Computed values

crystal, space group, method, remark, result, expt.
Ca2IrN2, I4/mmm, HSE06 hybrid DFT, -, sizes of the largest moments within atomic spheres (Ir) 0.30 μB, -
MoUNa2O6, P2_1/c, HSE06 hybrid DFT, -, sizes of the largest moments within atomic spheres (Mo) 1.02 μB; sizes of the largest moments within atomic spheres (U) 0.18 μB, -
Rb2Co(SeO4)2·6H2O, P2_1/c, HSE06 hybrid DFT, -, sizes of the largest moments within atomic spheres (Co) 2.65 μB, -
IrNiNaO4, Imma, HSE06 hybrid DFT, -, sizes of the largest moments within atomic spheres (Ni) 1.62 μB; sizes of the largest moments within atomic spheres (Ir) 0.85 μB; sizes of the largest moments within atomic spheres (O) 0.17 μB, -
Cr3AlLi4O8, P-1, HSE06 hybrid DFT, -, sizes of the largest moments within atomic spheres (Cr) 2.44 μB, -
HgLi2Rb3F8, P-3m1, HSE06 hybrid DFT, -, sizes of the largest moments within atomic spheres (Hg) 0.23 μB; sizes of the largest moments within atomic spheres (F) 0.11 μB, -
Fe3OF5, C2/m, HSE06 hybrid DFT, -, sizes of the largest moments within atomic spheres (Fe) 3.97 μB; sizes of the largest moments within atomic spheres (O) 0.28 μB, -
Cs2CoBr2F2, C2/m, HSE06 hybrid DFT, -, sizes of the largest moments within atomic spheres (Co) 2.53 μB, -
NiI2F2, Cmmm, HSE06 hybrid DFT, -, sizes of the largest moments within atomic spheres (Ni) 1.42 μB, -
NiSrBaO4, I4mm, HSE06 hybrid DFT, -, sizes of the largest moments within atomic spheres (Ni) 0.92 μB; sizes of the largest moments within atomic spheres (O) 0.27 μB, -
HoMnO3, Pnma, HSE06 hybrid DFT, 4f moments left out, sizes of the largest moments within atomic spheres (Mn) 3.32 μB, "HoMnO3 (P63cm): ordered moment = 3.1 μB (for Mn, 2 K, neutron powder diffraction)"
Ag5Cl5F2, C2/m, HSE06 hybrid DFT, -, sizes of the largest moments within atomic spheres (Ag) 0.43 μB; sizes of the largest moments within atomic spheres (Cl) 0.23 μB, -